DFT results

formula & space group & system & method & remark & result & observed \\
\hline
ScN & P63/mmc & at 10 GPa & PBEsol & - & lattice constant a 3.621 Å; lattice constant c 4.387 Å; density 3.930 g/cm³; mean distance to the nearest neighbour 2.091 Å; mean distance from the Sc site to its 5 nearest neighbours 2.132 Å & ScN (cubic, Fm-3m) at ambient pressure: density 4.21 g/cm³ (theoretical (fully dense) density) \\
PtS$_{4}$Sn & P3m1 & - & PBE+D3(BJ) & - & electron effective mass 0.55 m_e & - \\
C (carbon) & - & isolated sheet, uniaxial strain ε$_{yy}$ = +1%, y in-plane and ⊥ shortest lattice vector & PET-MAD-S 1.6 (machine-learned potential) & without LO-TO splitting & highest zone-center phonon 1371 cm-1 & - \\
AlCu$_{2}$InO$_{4}$ & P$\bar{3}$1m & - & PBE & - & formation energy -1.52 eV/atom & - \\
PtSe & P4$_{2}$/mmc & using the PtS cell parameters & HSEsol & - & calculated smallest direct gap 1.637 eV & - \\
CdMg$_{2}$O$_{6}$Zn$_{3}$ & Cm & - & r2SCAN & - & formation energy -1.95 eV/atom & - \\
2H-indium monoarsenide & - & biaxially strained by -2% in the (0001) plane & PBEsol & - & volume 27.4 Å³/atom & unstrained InAs (F-43m): volume 27.79 Å³/atom (diffraction) \\
Ag$_{5}$In$_{3}$Sb$_{4}$ & Pmm2 & - & WC & - & density of states within about 0.4 eV of the Fermi level 0.380 states/eV per atom & - \\
SiSn & F-43m & - & LDA & - & calculated band gap 0.59 eV & - \\
PtTe$_{2}$ (platinum ditelluride) & - & isolated sheet & PBE & - & ionization potential 4.80 eV & - \\
O$_{8}$Si$_{3}$Sn & P3m1 & - & rigid-ion Morse (force field) & without LO-TO splitting & highest zone-center phonon 1134 cm-1 & - \\
cubic lead(II) titanate & Pm$\bar{3}$m & starting from the Pm-3m structure & r2SCAN & - & volume 12.2 Å³/atom & PbTiO3 (P4mm): volume 12.67 Å³/atom (158 K, diffraction) \\
CuGaOSe & P3m1 & using the CuGaOTe cell parameters & PBE+U & - & density of states within about 0.2 eV of the Fermi level 0.388 states/eV per atom & - \\
HfSnTe4 & Imma & - & PBEsol & - & formation energy -0.42 eV/atom & - \\
PbBe3O4 & P-62c & - & MACE-MPA-0 (machine-learned potential) & - & formation energy -2.37 eV/atom & - \\
Ga$_{2}$S$_{3}$ (digallium trisulfide) & R$\bar{3}$c & biaxially strained by +3.6% in the (0001) plane & CHGNet 0.3.0 (machine-learned potential) & - & volume 20.1 Å³/atom & unstrained Ga2S3 (Cc): volume 21.34 Å³/atom (294 K, diffraction) \\
hcp elemental gadolinium & P6$_{3}$/mmc & - & PBEsol+SOC & - & magnetic moment 7.45 μB/atom & saturation moment per atom 7.63 μB (hcp) \\
Gd$_{3}$LaS$_{6}$ & P3m1 & - & HSEsol & - & calculated band gap 2.53 eV & - \\
AgLiNbO$_{6}$Sb & R3 & - & PBE0 & - & calculated band gap 3.73 eV & - \\
tetragonal tin(II) oxide & - & - & LDA & without LO-TO splitting & highest zone-center phonon 473 cm-1 & - \\
Sb$_{2}$Se$_{3}$ (diantimony triselenide) & - & isolated sheet, under an in-plane biaxial strain of +2% & MS2 & - & calculated smallest direct gap 0.917 eV & - \\
GeHfO$_{8}$Si$_{2}$ & Pm & biaxially strained by +3% in the (010) plane & PET-OMAD-S (machine-learned potential) & - & energy relative to the unstrained cell 21.74 meV/atom; mean in-plane stress, positive in tension 11.56 GPa & - \\
Ga7AlP8 & P-4m2 & -1.2% biaxial strain in the (001) plane & PBEsol & - & electron effective mass 0.32 m_e & - \\
GaTe & - & sheet & PBE & - & mean in-plane Young's modulus of the sheet 54.16 N/m & - \\